* PtGe4 in P3121: PBEsol mean atomic volume 17.8 Å^3/atom
* TaAlSi in P3112: PET-OMat-S (machine-learned potential) mean atomic volume 15.6 Å^3/atom
* TiNbCo3Al3 in Pmm2: PBEsol mean atomic volume 13.4 Å^3/atom
* Ta2Mo2S7Te in P3m1, uniaxial strain ∥ [1-100]: -0.5%: rev-vdW-DF2 mean atomic volume 19.5 Å^3/atom
* θ-Al2Cu in I4/mcm, +2.4% biaxial strain in the (100) plane: EAM (force field) mean atomic volume 15.1 Å^3/atom [measured: unstrained Al2Cu (I4/mcm): volume = 14.96 Å³/atom (diffraction)]
* Sb3AsS3 in P21/m: PBEsol mean atomic volume 25.3 Å^3/atom
* ZrHfSe2Te2 in P2/m, uniaxial strain ∥ [100]: -1.5%: rVV10 mean atomic volume 28.6 Å^3/atom
* Li2HPSe4 in P1: PET-OMat-S (machine-learned potential) mean atomic volume 22.5 Å^3/atom
* MoMnFeGa in P-43m: r²SCAN (remark: doubtful: a missing or small moment may come from starting with too little spin, or none) mean atomic volume 12.3 Å^3/atom
* Mg3YTe4 in Cmmm: PBEsol mean atomic volume 26.9 Å^3/atom
* Nb3Cu in Cmmm: PBEsol mean atomic volume 16.1 Å^3/atom
* PtAg3Cu4 in Pmm2, +0.5% (100) biaxial strain: MACE-MPA-0 (machine-learned potential) mean atomic volume 14.8 Å^3/atom
* Sc2RuAu in Pm-3m: PET-OMAD-S (machine-learned potential) mean atomic volume 17.2 Å^3/atom
* Sr2NiTaO6 in Fm-3m, no spin: MS-PBEl mean atomic volume 12.3 Å^3/atom
* Mn2PdNiSb2 in R3m, +2% (0001) biaxial strain: PBEsol mean atomic volume 18.1 Å^3/atom
* Ti6AlGa2N3 in C2/m, C2/m ordering, 33% unlike pairs: r²SCAN mean atomic volume 13.0 Å^3/atom
* TiAu4 in I4/m, uniaxial strain ∥ [100]: +0.5%: r²SCAN mean atomic volume 17.0 Å^3/atom
* Ta4CrW3N4 in I4mm, +3% (001) biaxial strain: HISS mean atomic volume 12.4 Å^3/atom
* C16H28CuN2O2 in C2/c, -1.5% (100) biaxial strain: r²SCAN+D3(BJ) mean atomic volume 8.5 Å^3/atom [measured: unstrained C16H28CuN2O2 (C2/c): volume = 9.14 Å³/atom (173 K, diffraction)]
* Nb3Ru6Ti2Al in Immm: HSE06 mean atomic volume 14.7 Å^3/atom
* BaAgAlF6 in P312: PET-MAD-S 1.6 (machine-learned potential) mean atomic volume 16.3 Å^3/atom
* MoRh6Ga in P4/mmm, -1.2% uniaxial strain along [100]: r²SCAN mean atomic volume 13.8 Å^3/atom
* hexagonal close-packed elemental ruthenium, -0.8% (0001) biaxial strain: CHGNet 0.3.0 (machine-learned potential) mean atomic volume 13.9 Å^3/atom [measured: unstrained Ru (P63/mmc): volume = 13.55 Å³/atom (diffraction)]
* MgCo2B2 in I4/mmm: PBEsol mean atomic volume 9.6 Å^3/atom